DFT results

formula, symmetry, case, measured, theory, theoretical smallest direct gap [eV]
ordered Ge0.5Si0.5O2, P63, at 6 GPa, -, PBE0@PBE, 7.226
ordered W0.5Mo0.5Se1.5Te0.5, P3m1, -4.5% uniaxial strain along [1-100], -, PBE+D3(BJ), 1.064
ordered Sn0.5Ge0.25Si0.25O2, Pmmm, -, -, HSE06@PBE, 2.712
BaPbZr2O6, Pmm2, "+3% biaxial strain in the (001) plane, other dimensions held", -, HSE06@PBE, 4.598
ordered AlP0.6As0.4, R3m, on the lattice of Ga5P3As2, -, HSEsol, 2.980
lithium iodide (LiI), Fm-3m, -, band gap = 5.9 eV, HSE06@PBE, 5.238
ordered Cd0.5Zn0.5Te, R3m, "+2% uniaxial strain along [11-20], other dimensions held", -, GLLB-SC, 1.089
ordered MoS1.75Se0.25, Pm, -3% biaxial strain in the (001) plane, -, HSE06@PBE, 1.581
alpha-cesium lead iodide, -, -, -, HSE06+D3(BJ), 2.010
alumina (Al2O3), R3m, -1.2% uniaxial strain along [0001], "unstrained Al2O3 (α, R-3c): band gap = 8.8 eV (300 K)", PBE+D4, 4.182
hexagonal lithium peroxide, -, +1% uniaxial strain along [11-20], "unstrained LiO (P63/mmc): optical gap = 3.0 eV (powder, 295 K, UV/Vis diffuse reflectance)", GW (G0W0 from PBE), 5.319
Sn3Hf3N8, Imm2, -, -, PBE, 1.172
ordered NaTa0.5Nb0.5O3, R3, +2% biaxial strain in the (0001) plane, -, PBE, 2.669
bismuth chloride (BiCl3), -, 2D sheet, -, PBE0@PBE, 5.072
ordered Mg0.25Cd0.5Zn0.25S, P3m1, +2% uniaxial strain along [1-100], -, LDA, 1.221
ordered Al0.5Ga0.5P0.5As0.25Sb0.25, Cm, -0.5% biaxial strain in the (100) plane, -, HSE06@PBE, 1.277
Ba2TiSnO6, P4/mmm, -1% biaxial strain in the (001) plane, -, r2SCANh, 3.322
LiCl, Fm-3m, on the lattice of LiBr, "unstrained LiCl (rock-salt, Fm-3m): band gap = 9.5 eV (approximate)", PBEsol, 5.333
tetragonal lithium indium oxide, -, at 20 GPa, -, HSE06@PBE, 4.828
scandium tantalate (ScTaO4), P-4m2, on the lattice of TiTaO4, -, PBEsol, 2.866
PbGeO2, Cm, at 2 GPa, -, PBE0@PBE, 2.835
tetragonal perovskite lead titanate, -, -, -, HSE03, 3.293
ordered ZrGe0.5Si0.5O4, I-4, -1.5% biaxial strain in the (110) plane, -, PBE, 4.125
Sc2Al3BN6, P3m1, -, -, PBE, 2.488